{"compound": "RbMgRu4SiAs3", "space_group": "I4/mmm", "method": "r2SCAN", "calculated E_g [eV]": 0.00}
{"compound": "SrBi2F8", "space_group": "C2/m", "method": "HSE06", "calculated E_g [eV]": 5.84}
{"compound": "orthorhombic Pt2CaNaP2", "space_group": "Pmc2_1", "method": "r2SCAN", "calculated E_g [eV]": 0.00}
{"compound": "Ba2ZnWO6", "space_group": "R-3m", "method": "HSE06", "calculated E_g [eV]": 4.51}
{"compound": "trigonal Ag2Tm5Na3Te10", "space_group": "P-3m1", "method": "HSEsol", "remark": "4f levels left out", "calculated E_g [eV]": 1.43}
{"compound": "tetragonal Ga3Ru", "space_group": "P4_2/mnm", "method": "HSE06", "calculated E_g [eV]": 0.80}
{"compound": "tetragonal Ba4XeF14", "space_group": "I4", "method": "HSE06", "calculated E_g [eV]": 4.23}
{"compound": "LiBaAlF6", "space_group": "F-43m", "method": "r2SCAN0", "calculated E_g [eV]": 11.58}
{"compound": "monoclinic TaAgFr2Se4", "space_group": "C2", "method": "HSE06", "calculated E_g [eV]": 2.83}
{"compound": "ferroelectric lithium niobate", "space_group": "R3c", "method": "HSE06", "calculated E_g [eV]": 5.12, "experimental value": "band gap = 4.0 eV (approximate)"}
{"compound": "Cs2NaGaF6", "space_group": "I-4", "method": "HSE06", "calculated E_g [eV]": 7.61}
{"compound": "monoclinic AuRbS", "space_group": "P2_1/m", "method": "HSE06", "calculated E_g [eV]": 2.96}
{"compound": "BaAuI", "space_group": "Pnma", "method": "r2SCAN+rVV10", "calculated E_g [eV]": 1.43}
{"compound": "cubic TiCu4Se4", "space_group": "P-43m", "method": "HSE06+D3", "calculated E_g [eV]": 2.18, "experimental value": "smallest direct gap = 1.35 eV (cubic, Cu-disordered, powder, UV-Vis spectrophotometry)"}
{"compound": "LiAlO2", "space_group": "I41/amd", "method": "HSE06", "calculated E_g [eV]": 8.10}
{"compound": "rhombohedral NaAlC2O6", "space_group": "R-3", "method": "HSE06", "calculated E_g [eV]": 6.90}
{"compound": "monoclinic PtSiS", "space_group": "Pc", "method": "r2SCANh", "calculated E_g [eV]": 1.63}
{"compound": "hexagonal TiCuY2O6", "space_group": "P-6m2", "method": "r2SCAN+U", "calculated E_g [eV]": 0.00}
{"compound": "orthorhombic Ti6O11", "space_group": "Imm2", "method": "r2SCAN+U", "calculated E_g [eV]": 0.57}
{"compound": "trigonal NiCuO2", "space_group": "P3_121", "method": "r2SCAN", "calculated E_g [eV]": 0.69, "experimental value": "NiCuO2 (phase not stated): band gap = 2.4 eV (sol-gel film on p-Si)"}
{"compound": "hexagonal RhNaGeO4", "space_group": "P-6", "method": "r2SCANh", "calculated E_g [eV]": 3.18}
{"compound": "BaAl2S4", "space_group": "P3121", "method": "r2SCAN", "calculated E_g [eV]": 3.70, "experimental value": "BaAl2S4 (cubic, Pa-3): band gap = 4.1 eV"}
{"compound": "cubic ordered Cd0.75Zn0.25S", "space_group": "P-43m", "method": "DD-RSH-CAM with spin-orbit coupling", "calculated E_g [eV]": 2.89}
{"compound": "monoclinic Pt5Se4", "space_group": "P2_1/c", "method": "r2SCAN", "calculated E_g [eV]": 0.00}